DFT results

WSSe (P-6m2) by DFT (LDA) (remark: doubtful: it includes the strain energy of another functional's geometry) => ΔEf -0.8 eV per atom
Pb4GeSeTe4 (R3m) by PW91 => ΔEf -0.4 eV per atom
Au2AgSn2 (I4_1/amd) by revTPSS (remark: doubtful: it includes the strain energy of another functional's geometry) => ΔEf 0.0 eV per atom
InLiO (P-42m) by DFT (PBE) => ΔEf -0.9 eV per atom
Co2ZnAs (Fm-3m) by DFT (PBE) => ΔEf 0.0 eV per atom
Y2Sc2AlN5 (Cm) by revPBE (remark: doubtful: it includes the strain energy of another functional's geometry) => ΔEf -1.6 eV per atom
Au3VSe3S (R3m) by DFT (PBE) => ΔEf -0.3 eV per atom
CoAgGaSb (Pmn21) by PET-OMat-S (machine-learned potential) => ΔEf 0.1 eV per atom
ScInAl2As4 (P4/mmm) by DFT (r2SCAN) => ΔEf -0.5 eV per atom
PbCdI4 (P4/mmm) by DFT (PBE) => ΔEf -0.5 eV per atom
PbSrHfSnO6 (P4/mmm) by vdW-DF-C09 => ΔEf -2.6 eV per atom
TaMoN (P4/nmm) by DFT (PBE) => ΔEf -0.9 eV per atom
CuInB2C2 (P-3m1) by DFT (PBEsol) => ΔEf 0.3 eV per atom
Mn2Pt3Ni3 (Pmmm) by DFT (PBEsol) => ΔEf -0.2 eV per atom
Pb3SSe2 (I4/mmm) by r2SCAN+rVV10 (remark: doubtful: it includes the strain energy of another functional's geometry) => ΔEf -0.7 eV per atom
KNaMnO2 (Cccm) by PBE+U => ΔEf -1.7 eV per atom
TiSiC2 (P3m1) by DFT (PBEsol) => ΔEf -0.1 eV per atom
K2TaAsO6 (Fm-3m) by DFT (PBEsol) => ΔEf -2.1 eV per atom
BiScO3 (Pm-3m) by DFT (LDA) (remark: doubtful: it includes the strain energy of another functional's geometry) => ΔEf -2.4 eV per atom
ordered Si0.25Ge0.75 (Cm) by MACE-MPA-0 (machine-learned potential) => ΔEf 0.0 eV per atom
La2YLuO6 (P2_1/c) by MACE-MPA-0 (machine-learned potential) => ΔEf -3.7 eV per atom
HfTa2C2Si (P3m1) by LAK (remark: doubtful: it includes the strain energy of another functional's geometry) => ΔEf -0.6 eV per atom
ordered GaP0.75Sb0.25 (Cm) by PET-OMat-S (machine-learned potential) => ΔEf -0.3 eV per atom
TaNbC (P2/m) by DFT (PBEsol) (remark: doubtful: it includes the strain energy of another functional's geometry) => ΔEf -0.6 eV per atom
Ga3AlAs3Sb (Amm2) by DFT (LDA) (remark: doubtful: it includes the strain energy of another functional's geometry) => ΔEf -0.3 eV per atom
PtMg2 (Fm-3m) by SCAN => ΔEf -0.8 eV per atom [lab value: PtMg2 (I4/mcm): formation enthalpy = -195.6 kJ/mol (powder, 298 K, solution calorimetry in tin)]
Lu2ScAlO6 (P4/mmm) by MACE-MPA-0 (machine-learned potential) => ΔEf -3.1 eV per atom
AuGaC2O6 (R-3) by DFT (PBE) (remark: doubtful: it includes the strain energy of another functional's geometry) => ΔEf -1.1 eV per atom
TiBiFe2O6 (R3) by revPBE (remark: doubtful: it includes the strain energy of another functional's geometry) => ΔEf -1.6 eV per atom
NaCl-type ZnS by RPBE (remark: doubtful: it includes the strain energy of another functional's geometry) => ΔEf -0.4 eV per atom [lab value: ZnS (cubic, F-43m): formation enthalpy = -205.2 kJ/mol (298 K)]
HgS (P3121) by DFT (PBEsol) (remark: doubtful) => ΔEf -0.1 eV per atom [lab value: formation enthalpy = -58.16 kJ/mol (298 K, red form)]
WSiC2 (P3m1) by PET-OMat-S (machine-learned potential) => ΔEf 0.2 eV per atom